According to DFT-PBE, hexagonal ordered Ta0.5Nb0.5N (P-6m2, #187) (remark: doubtful: it includes the strain energy of another functional's geometry) has a formation energy per atom of -1.2 eV atom⁻¹.

According to rSCAN, cubic ordered Ta0.5Nb0.5 (Pm-3m, #221) (remark: doubtful: it includes the strain energy of another functional's geometry) has a formation energy per atom of 0.0 eV atom⁻¹.

According to DFT-r2SCAN, tetragonal ZnSnO2 (P4/nmm, #129) (remark: doubtful: it includes the strain energy of another functional's geometry) has a formation energy per atom of -1.3 eV atom⁻¹.

According to DFT-r2SCAN, rhombohedral LaScO3 (R-3c, #167) has a formation energy per atom of -3.9 eV atom⁻¹.

At the PBE+D3(BJ) level, P2S3 (C2/m) shows a formation energy per atom of -0.1 eV atom⁻¹. Experimentally, P2S3 (phase not stated) has a formation enthalpy of -19.2 kcal/mol, or -0.167 eV/atom (relative to white phosphorus).

According to DFT-r2SCAN, LaCuOSe (P4/nmm) has a formation energy per atom of -2.3 eV atom⁻¹.

At the DFT-r2SCAN level, rhombohedral MgPt (R-3m, #166) shows a formation energy per atom of -0.6 eV atom⁻¹. In experiments on MgPt (P213), the formation enthalpy is -157 kJ/mol, or -0.816 eV per atom (give or take 0.022, at 298 K, by solution calorimetry).

According to revPBE, YZr3 (Pm-3m) has a formation energy per atom of 0.1 eV atom⁻¹.